First-principles data

Measurements on unstrained C10H7N3 (P-1) find a volume of 10.56 Å³/atom (293 K, diffraction). We ran PET-MAD-S 1.6+D3(BJ) (machine-learned potential) on C$_{10}$H$_7$N$_3$ in P$\bar{1}$ (+2.4% biaxial strain in the (010) plane) and found that its average volume per atom is 10 A^3/atom.

When monoclinic In4MgLiSr6 in C2/m (uniaxially strained by -1% along [100]) is calculated with PET-OMAD-S (machine-learned potential), the average volume per atom is 33 A^3/atom.

We ran LDA on Ag$_2$BaNb$_2$O$_7$ in I4/mmm and found that its average volume per atom is 14 A^3/atom.

When GaIn$_5$P$_3$Sb$_3$ in P3m1 is calculated with SevenNet-0 (machine-learned potential), the average volume per atom is 30 A^3/atom.

Experimentally, unstrained C (R-3m) has a volume of 8.74 Å³/atom (diffraction). We ran LDA on rhombohedral graphite (C) in R-3m (+0.5% uniaxial strain along [11-20]) and found that its average volume per atom is 8 A^3/atom.

We ran PBEsol on PuIn2 in Cmmm (+0.75% biaxial strain in the (100) plane) (remark: not the ground state) and found that its average volume per atom is 24 A^3/atom.

We ran r²SCAN-L on RhPtAgAl in F-43m and found that its average volume per atom is 15 A^3/atom.

We ran PBEsol on Ge$_4$Hf$_3$Pd$_4$Zr in Cm (-1% uniaxial strain along [100]) and found that its average volume per atom is 17 A^3/atom.

When O$_4$SiSn in P4$_1$22 is calculated with HSE06, the average volume per atom is 22 A^3/atom.

When In3Ga4P6As in Cm (-1.5% biaxial strain in the (100) plane) is calculated with r2SCAN, the average volume per atom is 22 A^3/atom.

When AuCrPt$_6$ in P4/mmm (no spin) is calculated with PBEsol, the average volume per atom is 15 A^3/atom.

We ran PBEsol on Ag$_4$GeS$_6$Si in Cm (at 4 GPa) and found that its average volume per atom is 20 A^3/atom.

We ran rev-vdW-DF2 on K$_2$N$_2$Ti in P$\bar{3}$m1 (+1.2% biaxial strain in the (0001) plane) and found that its average volume per atom is 19 A^3/atom.

When Au$_4$TiZn$_3$ in I4/mmm is calculated with PBEsol, the average volume per atom is 16 A^3/atom.

When Cd (P63/mmc) is measured, the volume is 21.59 Å³/atom (diffraction). When hcp Cd in P63/mmc is calculated with rSCAN (remark: doubtful: the k-mesh, or the interpolation on it, may be too coarse), the average volume per atom is 22 A^3/atom.

When BrCdClFK in Cm is calculated with r2SCAN, the average volume per atom is 26 A^3/atom.

When Al$_4$AsGa$_2$P$_5$ in P3m1 (-1.5% biaxial strain in the (0001) plane) is calculated with HSE06, the average volume per atom is 20 A^3/atom.

We ran r²SCAN+rVV10 on CoPSe4 in C2/m and found that its average volume per atom is 20 A^3/atom.

We ran rev-vdW-DF2 on AsCaS$_3$ in R$\bar{3}$ and found that its average volume per atom is 25 A^3/atom.

When C$_7$Si$_9$ in R3m (at 1 GPa) is calculated with rev-vdW-DF2, the average volume per atom is 12 A^3/atom.

We ran SevenNet-l3i5+D3(BJ) (machine-learned potential) on C12H10Cl2ZnN2O4 in P-1 and found that its average volume per atom is 10 A^3/atom.

When bcc Ar in Im$\bar{3}$m is calculated with r²SCAN+D3(BJ)-ATM, the average volume per atom is 38 A^3/atom.

As measured, NpSn3 (Pm-3m) has a volume of 24.77 Å³/atom (diffraction). We ran PBEsol on NpSn$_3$ in Pm$\bar{3}$m and found that its average volume per atom is 24 A^3/atom.

When HgSe (F-43m) is measured, the volume is 28.15 Å³/atom (diffraction). When zinc blende HgSe is calculated with r2SCAN, the average volume per atom is 30 A^3/atom.

We ran HSE06 on Pd$_6$SbTe$_2$ in I4mm (+0.5% biaxial strain in the (001) plane) and found that its average volume per atom is 19 A^3/atom.

In experiments on unstrained Bi2O3 (P21/c), the volume is 16.47 Å³/atom (diffraction). When alpha-Bi2O3 in P21/c (+1% uniaxial strain along [100]) is calculated with r2SCAN, the average volume per atom is 17 A^3/atom.

We ran MACE-MPA-0 (machine-learned potential) on Sc4P3Bi in Pm-3m and found that its average volume per atom is 21 A^3/atom.

When Ge$_7$Si$_3$ in I$\bar{4}$m2 (+0.8% uniaxial strain along [100]) is calculated with HSE06, the average volume per atom is 22 A^3/atom.

We ran SCAN on CsRbAgBi in Amm2 and found that its average volume per atom is 42 A^3/atom.

We ran rev-vdW-DF2 on As$_4$Y$_3$Zr in Cmmm and found that its average volume per atom is 23 A^3/atom.

Measurements on AuF4Rb (I4/mcm) at ambient pressure find a volume of 18.86 Å³/atom (diffraction). We ran r2SCAN on AuF$_4$Rb in P4/mmm (at 10 GPa) and found that its average volume per atom is 17 A^3/atom.

When BaN$_2$Zr in R$\bar{3}$m is calculated with r²SCAN+SOC, the average volume per atom is 16 A^3/atom.